Calculated properties

1. Au₃V (No. 221), spins parallel: DFT-LDA average volume per atom 16.3 A^3/atom
2. BiIrO₄ (No. 15): BEEF-vdW average volume per atom 12.9 A^3/atom
3. RuAl₂ (No. 123): DFT (PBEsol) average volume per atom 16.6 A^3/atom
4. Ag₃Cu₃La₂Sr (No. 189), +0.8% uniaxial strain along [11-20]: r2SCAN meta-GGA average volume per atom 23.3 A^3/atom
5. ordered Hg₀.₇₅Zn₀.₂₅S₀.₅Se₀.₅ (No. 156): PET-MAD-S 1.6 (machine-learned potential) average volume per atom 26.1 A^3/atom
6. Sn4SiGe3 (R3m): MS1 average volume per atom 28.5 A^3/atom
7. Bi₂AuCuSr₄ (No. 123): vdW-DF3-opt2 average volume per atom 30.5 A^3/atom
8. spinel CdAl2O4 (Fd-3m), at 4 GPa: r2SCAN meta-GGA average volume per atom 10.3 A^3/atom
9. Si₃CSe₈ (No. 5): HSE06 hybrid DFT average volume per atom 29.4 A^3/atom
10. ZnPbSe₂ (No. 26): DFT (PBEsol) average volume per atom 29.0 A^3/atom
11. CdPt₂Sc (No. 123), at 10 GPa: TM average volume per atom 16.2 A^3/atom
12. SrBaZrVO6 (F-43m): MACE-MPA-0 (machine-learned potential) average volume per atom 13.7 A^3/atom
13. Pt₉FeCr₂ (No. 123): HSE06 hybrid DFT average volume per atom 14.9 A^3/atom
14. Au₃ZrSr₂Sb₄ (No. 115): AM05 average volume per atom 25.5 A^3/atom
15. Sn₆BiPt (No. 148): HSE06 hybrid DFT average volume per atom 27.2 A^3/atom
16. AuAg₁₂Sb₃ (No. 42): PET-MAD-S 1.6 (machine-learned potential) average volume per atom 18.9 A^3/atom
17. Sn₃Rh₇ (No. 12), -3% uniaxial strain along [010]: r2SCAN meta-GGA average volume per atom 15.4 A^3/atom
18. Ga5Al2As5Sb2 (R3m): DFT (PBEsol) average volume per atom 24.5 A^3/atom
19. Cd₃Al₃Rh₄Ir₂ (No. 47): HSE06 hybrid DFT average volume per atom 14.7 A^3/atom
20. Pd2BiTe3 (P-3m1): rev-vdW-DF2 average volume per atom 26.6 A^3/atom
21. Na2H16SO12 (P-1), +2.25% biaxial strain in the (001) plane: PET-OMat-S+D3(BJ) (machine-learned potential) average volume per atom 8.7 A^3/atom [experimental value: unstrained Na2H16SO12 (P-1): volume = 8.45 Å³/atom (293 K, diffraction)]
22. CAl4Cl6O (R3m), at 2 GPa: HSE06+D3 average volume per atom 23.9 A^3/atom
23. PbSnCs₂Se₆ (No. 1): DFT (PBEsol) average volume per atom 35.0 A^3/atom
24. CuNb₄ (No. 69): DFT (PBEsol) average volume per atom 16.4 A^3/atom